First-principles data

Q: What does hybrid DFT (HSE06) give for ilmenite-type lithium niobate (biaxially strained by +1% in the (11-20) plane)?
A: The cell volume per atom is 11.3 Å³/atom.
Experiment gives unstrained LiNbO3 (R-3) a volume of 11.26 Å³/atom (diffraction).

Task: estimate the hybrid DFT (HSE06) result for CdZn2Se2Te (P3m1).
Answer: calculated minimum direct band gap 0.741 eV and hole conductivity effective mass (directional harmonic mean) 0.287 m0

Task: estimate the DFT (PBEsol) result for monoclinic Sn3Si3GeC3 (No. 8) (remark: doubtful: the cell and its end members may not have kept one structure).
Answer: excess enthalpy over a mechanical mixture of Cm Sn3Si4C3 and Cm Sn3Ge4C3 39.60 meV atom⁻¹

Q: What does SevenNet-0 (machine-learned potential) give for Y3BiO2S4 (Cm) (remark: doubtful: the cell and its end members may not have kept one structure)?
A: The excess enthalpy over a mechanical mixture of Ibam Bi2OS2 and Ibam Y2OS2 is 15.56 meV atom⁻¹.

Q: What does Stillinger-Weber (force field) give for monoclinic ordered Zn0.5Cd0.5S0.25Se0.5Te0.25 (No. 8)?
A: The cell volume per atom is 25.7 Å³/atom.

Q: What does DFT (r2SCAN) give for rhombohedral In3GaNAs3 (No. 160)?
A: The heat of formation is -0.03 eV per atom.

Q: What does DFT (LDA) give for orthorhombic Ir2PtCuAl4 (No. 21)?
A: The calculated band gap is 0.00 eV.

Task: estimate the HISS result for B2 VRu (No. 221) (biaxially strained by -1% in the (111) plane).
Answer: calculated band gap 0.00 eV
When unstrained VRu (CsCl type, Pm-3m) is measured, the band gap is 0 eV (a metal, no gap).

Task: estimate the DFT (r2SCAN) result for tetragonal dimanganese boride (No. 140) (biaxially strained by +2% in the (100) plane).
Answer: mean density of states in a window of roughly ±0.2 eV centred on EF 0.847 states/eV per atom, total energy per atom referenced to zero strain 12.73 meV atom⁻¹ and average in-plane stress (tensile positive) 11.54 GPa

Task: estimate the MS-PBEl result for ZrZnIn2 (P4/mmm) (at 1.5 GPa).
Answer: cell volume per atom 19.7 Å³/atom

Task: estimate the DFT (r2SCAN) result for trigonal ordered Si0.5Ge0.25Sn0.25 (No. 156) (biaxially strained by -2% in the (10-10) plane).
Answer: unit cell dimension c 6.624 Å, theoretical density 4.399 g/cm^3, nearest-neighbor distance averaged over all atoms 2.425 Å, minimum distance from Sn to its nearest neighbors 2.539 Å, first-shell Sn bond distance (max.) 2.566 Å and out-of-plane strain ε⊥ for the (10-10) orientation 1.064 %

Q: What does MACE-MPA-0 (machine-learned potential) give for Na2Pd3O4 (Immm) (+2% uniaxial strain along [001], other dimensions held)?
A: The lowest optical phonon frequency at Γ (imaginary shown as negative) is 74.95 cm^-1.

Task: estimate the DFT (PBEsol) result for hexagonal Y3NiZn2Al3 (No. 189).
Answer: cell volume per atom 19.0 Å³/atom

Task: estimate the WC result for cubic CaLaRh2 (No. 225).
Answer: cell volume per atom 20.8 Å³/atom

Q: What does LDA (VWN) give for trigonal LiIrS2 (No. 164)?
A: The calculated minimum direct band gap is 1.129 eV.

Q: What does DD-RSH-CAM give for orthorhombic nitrous oxide (No. 62) (under 2 GPa pressure)?
A: The calculated band gap is 10.75 eV.